DFT results

Crystal & Symmetry & Case & Theory & Remark & Result & measured \\
\hline
Ti2NbMo3N6 & R3 & W substituting for Ti (site 1 of 2), 1 in 8 & r²SCAN & doubtful & substitutional energy 2.83 eV & - \\
M'-type gadolinium tantalate & - & tantalum-site ruthenium (Ru$_\text{Ta}$), 1 in every 4 substituted & HSE06 & - & calculated energy gap between occupied and unoccupied states 2.527 eV; total spin moment per cell 31 μB; maximum spin magnetic moment on a single atom 6.944 μB & - \\
ullmannite-type BiIrSe & - & - & HSE06 & - & calculated E$_{g}$ 1.22 eV & - \\
RhAs2 & P21/c & (001) surface, 11.2 Å film & PBEsol & - & surface formation energy 1.20 J m⁻² & - \\
(1 1 0)-oriented ZnRu$_{2}$Y$_{3}$ surface & P4/mmm & t$_{film}$ = 7.2 Å & r²SCAN & - & electron work function 3.73 eV & - \\
Na$_2$MnSnBr$_6$ & R3, No. 146 & - & r2SCAN+rVV10 & - & maximum spin magnetic moment on a single atom 4.588 μB & - \\
PtIrYSi$_{2}$ & P4/nmm & - & PET-MAD-S 1.6 (machine-learned potential) & - & formation enthalpy -1.19 eV/atom & - \\
Ag$_{8}$Y$_{3}$ & - & slab model of the (001) surface, approximately 11 Å thick, {210} in cubic notation, with lithium replacing the outermost silver & PBEsol & - & density of electronic states g(E) within roughly 0.2 eV on either side of the Fermi level 0.564 states/eV per atom & - \\
BiSb$_{5}$Se$_{2}$Te$_{7}$ & P3m1 & selenium-site sulfur (S$_\text{Se}$) (3-fold site), 1 in every 6 substituted & mBEEF & - & calculated largest E$_{g}$ near the Fermi energy 0.313 eV; calculated energy gap between occupied and unoccupied states 0.313 eV & - \\
Cu$_{3}$AgCa$_{2}$P$_{4}$ & P-4m2 & - & MACE-MPA-0 (machine-learned potential) & - & formation enthalpy -0.50 eV/atom & - \\
TaPd2Au6 & C2/m & - & vdW-DF-cx & - & calculated E$_{g}$ 0.00 eV & - \\
L12 GaFe$_{3}$ & - & - & WC & - & density of electronic states g(E) within roughly 0.4 eV on either side of the Fermi level 0.691 states/eV per atom; electron spin polarization in an energy window around E$_{F}$ -18.38 %; maximum spin magnetic moment on a single atom 2.318 μB & GaFe3 (Fm-3m): ordered moment = 1.5 μB (for Fe, 298 K, site A) \\
B$_{5}$P$_{2}$As$_{2}$Sb & R3m & neutral arsenic monovacancy (V$_\text{As}$) (site 1 of 2), periodic cell with 30 atoms & r2SCANh & doubtful: the moment doesn't fit the electron count, so bands are partly filled on this k-mesh & calculated energy gap between occupied and unoccupied states 0.000 eV; total spin moment per cell 0.778 μB; maximum spin magnetic moment on a single atom 0.270 μB & - \\
orthorhombic SiP2 & Pnma & - & r2SCAN+rVV10 & - & V/N 20.6 Å3/atom & SiP2 (Pa-3): volume = 15.36 Å³/atom (diffraction) \\
tetragonal silicon disulfide & - & silicon-site iridium (Ir$_\text{Si}$), 1 in every 8 substituted & HSE06 & doubtful: the run may have ended in a false, metastable or unconverged electronic or spin state & calculated energy gap between occupied and unoccupied states 0.000 eV & - \\
(1 1 0)-oriented GaCuY$_{2}$ surface & Fm-3m & t$_{film}$ = 7.4 Å & r²SCAN & - & density of electronic states g(E) within roughly 0.2 eV on either side of the Fermi level 0.621 states/eV per atom & - \\